Calculated properties

r2SCAN run on TaRu3RhAl3 (Amm2) finished: resistivity ρ at 300 K = 10.8 μΩ cm
r2SCAN run on Rb4OBrI (I4mm) finished: formation enthalpy = -1.60 eV per atom
HSE06 run on Li4Ta3NbO12 (Im-3m) finished: calculated bandgap energy = 3.56 eV; vs expt.: LiNb0.25Ta0.75O3 (alloy, R3c): band gap = 4.18 eV (diffuse reflectance)
PBEsol run on Hf2NbRh6Zn3 (Immm), uniaxially strained by -2.25% along [010], zero transverse strain (remark: without LO-TO splitting) finished: highest phonon wavenumber at q = 0 (without LO–TO splitting) = 236 1/cm
PET-OMat-S (machine-learned potential) run on orthorhombic SrCuO2 (remark: without LO-TO splitting) finished: highest phonon wavenumber at q = 0 (without LO–TO splitting) = 554 1/cm; vs expt.: highest zone-centre phonon = 580 cm⁻¹ (single crystal, polarized far-infrared reflectivity fit)
HSEsol run on Al3P2Sb (I-4m2), +2% biaxial strain in the (001) plane finished: calculated E_g^dir = 1.775 eV
PET-OMAD-S (machine-learned potential) run on Mg2Hg3S4Se (R3m) finished: formation enthalpy = -0.66 eV per atom
PBEsol run on SrTiSb (I4/mmm), (110) plane strained biaxially by -0.5% finished: atomic volume = 26.5 A^3/atom
r²SCAN+SOC run on ZnHgTe2 (P3m1), (11-20) plane strained biaxially by +3% (remark: doubtful: the gap is so narrow that the bands may be crossed or inverted) finished: calculated E_g^dir = 0.050 eV
HSE06 run on tetragonal germanium oxide, +4.5% shear, axes [001] and [110] (remark: doubtful: two programs disagree under PBEsol) finished: calculated E_g^dir = 3.803 eV; vs expt.: unstrained GeO2 (rutile, P42/mnm): optical gap = 5.35 eV (direct-allowed transition)
HSE06+BSE run on LiC2HO2 (P-1) finished: lowest direct exciton binding energy = 2.685 eV
HSE06 run on Mg3N2 (magnesium nitride) (P-3m1) finished: calculated E_g^dir = 2.846 eV; vs expt.: Mg3N2 (Ia-3): band gap = 2.8 eV
r2SCAN run on Ta2Li (P2_1/m), external pressure of 5 GPa finished: atomic volume = 16.8 A^3/atom
r²SCAN+D3(BJ) run on NbO2F (niobium dioxyfluoride) (Cc) finished: maximum zone-centre vibrational frequency of the computational cell = 997.2 1/cm
HSE06 run on In2Ga3BP6 (Pmm2) finished: CBM effective mass = 0.41 m₀
B3LYP run on Rb2ZnCl4 (rubidium tetrachlorozincate) (I4/mmm), cell parameters taken from Rb2CdCl4 finished: calculated E_g^dir = 5.231 eV
PBEsol run on AlVCl6 (R-3) finished: magnetic moment per atom = 0.25 Bohr magnetons per atom
BEEF-vdW run on CdLaLuSiO6 (R3) finished: atomic volume = 12.5 A^3/atom
HISS+SOC run on GaAl3AsBi3 (P3m1), cell parameters taken from GaAl3AsSb3 (remark: doubtful) finished: calculated E_g^dir = 0.366 eV
MS1 run on ferroelectric lithium tantalate (R3c), uniaxial strain ∥ [0001]: -3% finished: strain energy = 7.522 meV atom⁻¹, applied uniaxial stress (σ > 0 for tension) = -7.091 GPa
PET-OMat-S (machine-learned potential) run on CoAlGe (P4/nmm), (110) plane strained biaxially by -1% (remark: without LO-TO splitting) finished: highest phonon wavenumber at q = 0 (without LO–TO splitting) = 360 1/cm
r2SCAN run on Al7P2As3Sb2 (R3m), +3% biaxial strain in the (10-10) plane, other dimensions held finished: average nearest-neighbor distance = 2.503 Å, minimum first-shell distance around P = 2.427 Å, longest P–X distance (X = first-shell neighbor) = 2.514 Å
AM05 run on ZrNi3 (Fmmm) finished: near-Fermi-level density of states (DOS, window half-width ≈ 0.4 eV) = 0.917 states/eV per atom
PBEsol run on Y4SbAs3 (Pm-3m) finished: atomic volume = 25.0 A^3/atom